Simulation summary

tetragonal Ta3WMo2 in P4/mmm | MS-B86bl | volume per atom: 16.5 Å3/atom
Hf2ZrTaN4 in Pmm2 | r2SCAN+SOC | volume per atom: 11.4 Å3/atom
tetragonal Hf2Zr4Ni5Ru in I4mm | HSEsol | volume per atom: 15.9 Å3/atom
monoclinic Zn2Hg3STe4 in Cm | BLYP | volume per atom: 34.2 Å3/atom
tetragonal TaRhNiCu in I-4m2 | optB88-vdW | volume per atom: 13.6 Å3/atom
InGa2P3 in Cmc21, -2.4% biaxial strain in the (100) plane | GGA-PBEsol | volume per atom: 21.1 Å3/atom
monoclinic InAlO3 in C2/m | MACE-MPA-0+D3(BJ) (machine-learned potential) | volume per atom: 11.7 Å3/atom
trigonal Sn5Ge4C3 in P3m1 | SCAN+rVV10 | volume per atom: 19.8 Å3/atom
monoclinic CaAs2 in P21/m | MS0 | volume per atom: 23.4 Å3/atom
rhombohedral YOH in R-3m | AM05 | volume per atom: 12.4 Å3/atom
CuNbAl2 in P4/mmm | r2SCAN+rVV10 | volume per atom: 14.7 Å3/atom
PdAgN2 in R-3m | GGA-PBEsol | volume per atom: 12.3 Å3/atom
rhombohedral CsNa2P in R-3m | r²SCAN | volume per atom: 32.4 Å3/atom
tetragonal BaPt2Cu2 in I4/mmm | AM05 | volume per atom: 19.3 Å3/atom
monoclinic Pb2Ca2IBr7 in Cm | rev-vdW-DF2 | volume per atom: 35.4 Å3/atom
fct CoPt, +1.2% uniaxial strain along [110] | LAK | volume per atom: 14.0 Å3/atom; vs lab value: unstrained CoPt (P4/mmm): volume 13.34 Å³/atom (diffraction)
Cu3Au-type Pt3In | r2SCAN-L | volume per atom: 16.6 Å3/atom; vs lab value: volume 15.86 Å³/atom (diffraction)
monoclinic Ca4ClF7 in Pm | GGA-PBEsol | volume per atom: 15.2 Å3/atom
rhombohedral Ag3O2 in R-3m | SevenNet-l3i5 (machine-learned potential) | volume per atom: 18.3 Å3/atom
La2AgCd3 in P-6m2, at 1.5 GPa | OFR2 | volume per atom: 24.2 Å3/atom
A15 tungsten, -1.2% biaxial strain in the (110) plane | GGA-PBEsol | volume per atom: 15.7 Å3/atom; vs lab value: unstrained W (Pm-3n): volume 16.42 Å³/atom (diffraction)
Al3Zr in P4/mmm | LDA | volume per atom: 17.2 Å3/atom; vs lab value: Al3Zr (I4/mmm): volume 17.34 Å³/atom (diffraction)
cubic Pt7Cu in Fm-3m | GFN1-xTB (tight binding) | volume per atom: 16.8 Å3/atom; vs lab value: volume 14.77 Å³/atom (diffraction)
tetragonal Ni2AuGa in P4/mmm, -1.2% biaxial strain in the (001) plane | r2SCAN-L | volume per atom: 13.1 Å3/atom